Calculated properties

formula	space group	system	method	cell volume per atom [Å3/atom]	experiment
orthorhombic BaS$_{3}$Zn$_{2}$	Cmc2$_{1}$	-	r²SCAN	24.6	-
triclinic Ag$_{2}$As$_{2}$O$_{7}$Sr	P1	-	r²SCAN	14.3	-
rhombohedral MgS$_{3}$Zr	R$\bar{3}$	-	r²SCAN	21.1	-
Sc2Sn3N4	P-3m1	-	r2SCAN+rVV10	15.7	-
orthorhombic GeSc$_{3}$	Pbcm	-	r²SCAN	22.1	-
tetragonal Li$_{4}$MgO$_{4}$Zn	I$\bar{4}$2m	-	r²SCAN	9.4	-
AgCu2AsO4	P1	-	r2SCAN+rVV10	12.2	-
orthorhombic Nb$_{2}$O$_{5}$Ru	Imm2	-	r²SCAN	14.7	-
cubic Cu$_{2}$HfNb	Pm$\bar{3}$m	-	r²SCAN	15.8	-
Cu2SiSeS2	Imm2	-	r²SCAN	18.5	-
orthorhombic IrMg$_{2}$O$_{4}$	Cmmm	-	r²SCAN	11.1	-
CaAlO2	P21/c	-	r²SCAN	13.3	-
Zn8Mo3O14	P3	no spin	r²SCAN	11.8	-
cubic HfMo	Pm$\bar{3}$m	-	r²SCAN	18.1	-
GdMoO3	Pnma	-	r2SCAN+U	12.6	-
ZnSnWSe5	P1	-	r2SCAN+rVV10	23.7	-
trigonal Cu$_{3}$Ge$_{2}$Sb$_{5}$	P3	-	r2SCAN+rVV10	23.9	-
hexagonal Bi$_{7}$CoSc	P6$_{3}$/mmc	-	r2SCAN+rVV10	30.4	-
CaMg5Ni2O8	I4/mmm	-	r²SCAN	9.7	-
TaRhZn	Cmcm	no spin	r²SCAN	15.0	-
monoclinic CoO$_{6}$PdZr	P2$_{1}$	-	r2SCAN+U	10.2	-
trigonal NaNb$_{6}$O$_{36}$Sr$_{3}$Te$_{3}$W$_{3}$	P$\bar{3}$m1	-	r²SCAN	13.8	-
calcite-type magnesium carbonate	-	-	r²SCAN	9.2	volume 9.31 Å³/atom (diffraction)
orthorhombic NiSeO$_{3}$ (nickel selenite)	Pnma	-	r2SCAN+U	11.0	-